{"compound": "B2 CoGa", "space_group": "Pm-3m", "system": "+2% uniaxial strain along [001]", "method": "SG4", "lowest zone-centre optic mode frequency (negative when imaginary) [1/cm]": 244.0}
{"compound": "InSb2Te", "space_group": "P-1", "method": "PET-OMat-S (machine-learned potential)", "ΔHf [eV atom⁻¹]": -0.1}
{"compound": "GaKS4Sn", "space_group": "I-4", "system": "+1.5% biaxial strain in the (001) plane", "method": "LDA", "calculated band gap [eV]": 2.3, "expt.": "unstrained GaKS4Sn (cubic, Pa-3): band gap = 2.1 eV"}
{"compound": "CdCu2S2SnTe2", "space_group": "Fmm2", "method": "HSE06", "ΔHf [eV atom⁻¹]": -0.4}
{"compound": "HfO8Sn3", "space_group": "C2/m", "method": "PBEsol", "elastic-constant Debye temperature TD [K]": 504.7}
{"compound": "Cd4Zn3S5Te2", "space_group": "R3m", "system": "+1% biaxial strain in the (0001) plane", "method": "PET-OMat-S+D3(BJ) (machine-learned potential)", "E(ε) − E(0) [meV/atom]": 1.294, "mean biaxial stress (tension positive) [GPa]": 0.815}
{"compound": "GaSiSnSr2", "space_group": "Pm", "method": "PET-MAD-S 1.6 (machine-learned potential)", "remark": "without LO-TO splitting", "highest phonon wavenumber at q = 0 (without LO–TO splitting) [1/cm]": 346}
{"compound": "CoRh7", "space_group": "Fm-3m", "method": "r2SCAN", "remark": "not the ground state", "V/N [Å³/atom]": 14}
{"compound": "BiNbO4", "space_group": "C2/c", "method": "MACE-MPA-0 (machine-learned potential)", "shear modulus (VRH average) [GPa]": 46.31, "VRH Young's modulus [GPa]": 124.0, "Poisson's ratio (Voigt–Reuss–Hill average)": 0.339, "longitudinal wave speed cL in a polycrystal [km s⁻¹]": 5.053, "polycrystalline shear wave velocity [km s⁻¹]": 2.492, "elastic-constant Debye temperature TD [K]": 349.1}
{"compound": "C2N3Nb4Ta", "space_group": "P-6m2", "method": "AM05", "V/N [Å³/atom]": 11}
{"compound": "cooperite (PtS)", "method": "r2SCAN", "remark": "without LO-TO splitting", "highest phonon wavenumber at q = 0 (without LO–TO splitting) [1/cm]": 473}
{"compound": "magnetite (Fe3O4)", "space_group": "Fd-3m", "system": "+3% uniaxial strain along [001]", "method": "r2SCAN+rVV10", "calculated band gap [eV]": 0.0}
{"compound": "Fe5Ni", "space_group": "P4/mmm", "method": "HSE06", "remark": "not the ground state", "V/N [Å³/atom]": 12}
{"compound": "RbRhTe2", "space_group": "P-3m1", "method": "PBEsol", "calculated band gap [eV]": 0.5}
{"compound": "Na2SiTe4Zn", "space_group": "I-4", "method": "PET-OMAD-S (machine-learned potential)", "V/N [Å³/atom]": 32}
{"compound": "BaSrCa2Li", "space_group": "P4/mmm", "method": "PBEsol+D3(BJ)", "ΔHf [eV atom⁻¹]": 0.2}
{"compound": "MgScRh4", "space_group": "F-43m", "method": "r2SCAN+rVV10", "ΔHf [eV atom⁻¹]": -0.5}
{"compound": "ordered In0.5Ga0.5SeI", "space_group": "Cm", "system": "+0.75% biaxial strain in the (010) plane", "method": "LDA", "remark": "without LO-TO splitting", "highest phonon wavenumber at q = 0 (without LO–TO splitting) [1/cm]": 260}
{"compound": "AsCdNU", "space_group": "R-3m", "method": "PBEsol", "ΔHf [eV atom⁻¹]": -0.7}
{"compound": "hexagonal GaMnPt", "method": "r2SCAN+rVV10", "V/N [Å³/atom]": 15, "expt.": "volume = 15.08 Å³/atom (diffraction)"}
{"compound": "ordered In0.25Al0.75P0.75As0.25", "space_group": "P3m1", "method": "PBEsol", "V/N [Å³/atom]": 22}
{"compound": "ordered In0.2Al0.8Sb", "space_group": "I-4m2", "system": "-2.4% biaxial strain in the (001) plane, other dimensions held", "method": "PBEsol", "remark": "doubtful", "orientationally averaged electronic relative permittivity εr,∞": 12.26, "n∞ (orientational average)": 3.502}
{"compound": "AsN3Si2", "space_group": "P2_1", "method": "rev-vdW-DF2", "remark": "doubtful", "me* [m_e]": 0.74}
{"compound": "AgCsTe", "space_group": "P6_3/mmc", "method": "PBEsol", "me* [m_e]": 0.07}